Simulation summary

At the PBEsol+SOC level, Zr2FeHg (P4/mmm, no. 123) shows a net magnetization of 0.1 Bohr magnetons per atom. According to r2SCAN, NiAgTe (F-43m) (on the lattice of NiCuTe) has a net magnetization of 0.0 Bohr magnetons per atom. At the r²SCAN+rVV10 level, TiTaMg2 (P4/mmm, no. 123) shows a net magnetization of 0.3 Bohr magnetons per atom. At the PBEsol level, FeO2 (P42nm, no. 102) (uniaxial strain ε = +0.8% along [100]) shows a net magnetization of 0.0 Bohr magnetons per atom. At the HSE06 level, MoI3 (C2/m, no. 12) shows a net magnetization of 0.0 Bohr magnetons per atom. According to PBEsol+SOC, Zr2FeIn (P4/mmm, no. 123) has a net magnetization of 0.2 Bohr magnetons per atom. At the PBEsol level, CrCu3 (Pm-3m, no. 221) shows a net magnetization of 0.0 Bohr magnetons per atom. According to HSE06, ordered MnS0.8Se0.2 (Cm, no. 8) (constrained to the Cd5S4Se lattice) has a net magnetization of 2.5 Bohr magnetons per atom. At the r2SCAN level, CrCdAlF6 (P312) shows a net magnetization of 0.3 Bohr magnetons per atom. According to r2SCAN, Mg2TiCd (P4/mmm) (remark: not the ground state) has a net magnetization of 0.5 Bohr magnetons per atom. According to LDA, Y2TiNbGe2 (P-4m2, no. 115) has a net magnetization of 0.0 Bohr magnetons per atom. According to vdW-DF-cx+U, EuAgBi (P63mc, no. 186) has a net magnetization of 2.3 Bohr magnetons per atom. Experimentally, unstrained TaCo2Al (Fm-3m) has a saturation moment per atom of 0.375 μB. At the M06-SX level, TaCo2Al (Fm-3m, no. 225) (biaxially strained by -2.25% in the (001) plane) shows a net magnetization of 0.5 Bohr magnetons per atom. According to PBEsol, Mn2FeNi9 (P-3m1) has a net magnetization of 1.2 Bohr magnetons per atom. At the HISS level, Eu4SeTe3 (R-3m) shows a net magnetization of 3.5 Bohr magnetons per atom. According to r2SCAN, Y4Ti4Sn3Ge (I4mm) has a net magnetization of 0.2 Bohr magnetons per atom. At the PBEsol level, Cr3Cu2 (I4/mmm, no. 139) (P = 4 GPa) (remark: doubtful) shows a net magnetization of 0.3 Bohr magnetons per atom. According to mBEEF, Ca2MoInN (P4/mmm, no. 123) (remark: doubtful: the cell isn't fully relaxed) has a net magnetization of 0.4 Bohr magnetons per atom. At the LDA level, VCl2 (C2/m, no. 12) shows a net magnetization of 0.0 Bohr magnetons per atom. At the r2SCAN level, GeCu2O4 (Fddd, no. 70) (ε_biax = +2% in the (110) plane, all other strains zero) shows a net magnetization of 0.0 Bohr magnetons per atom. According to r²SCANh, FrOsF6 (R-3m, no. 166) has a net magnetization of 0.4 Bohr magnetons per atom. Experiment gives unstrained FePd3 (Cu3Au type, Pm-3m) a saturation moment per atom of 1.1 μB (polycrystal, atomically ordered, extrapolated to 0 K, magnetisation). At the r2SCAN level, L12 FePd3 (biaxially strained by +1.5% in the (110) plane) shows a net magnetization of 1.1 Bohr magnetons per atom. Experiment gives Co2MnGa (Fm-3m) a saturation moment per atom of 1.02 μB. At the LDA level, Heusler Co2MnGa (Fm-3m, no. 225) shows a net magnetization of 1.0 Bohr magnetons per atom. Experimentally, NiTiO3 (R-3) has a saturation moment per atom of 0.446 μB (in a saturating field, 1.5 K, pulsed-field magnetisation). According to PBEsol+SOC, ilmenite-type NiTiO3 (remark: not the ground state) has a net magnetization of 0.4 Bohr magnetons per atom. According to r2SCAN, Mg2Co3Ga (R-3m, no. 166) (biaxially strained by +1% in the (0001) plane) has a net magnetization of 0.7 Bohr magnetons per atom. According to LDA, Ce2TeH4 (R-3m) has a net magnetization of 0.3 Bohr magnetons per atom. According to LDA, Ti3Cu (Fm-3m, no. 225) has a net magnetization of 0.0 Bohr magnetons per atom. According to r2SCAN, Fe2BiSbO8 (Immm, no. 71) (remark: not the ground state) has a net magnetization of 0.8 Bohr magnetons per atom. According to BEEF-vdW, Fe3PbGe2 (P-6m2) has a net magnetization of 1.1 Bohr magnetons per atom. When unstrained MnCo2Sn (Fm-3m) is measured, the saturation moment per atom is 1.27 μB (saturation magnetisation). At the r2SCAN level, MnCo2Sn (Fm-3m, no. 225) (biaxially strained by +1.5% in the (001) plane) shows a net magnetization of 1.3 Bohr magnetons per atom. According to r2SCAN, Rh3NiAl2 (P4/mmm, no. 123) has a net magnetization of 0.3 Bohr magnetons per atom. According to PBEsol, MoVS4 (P-6m2) has a net magnetization of 0.1 Bohr magnetons per atom.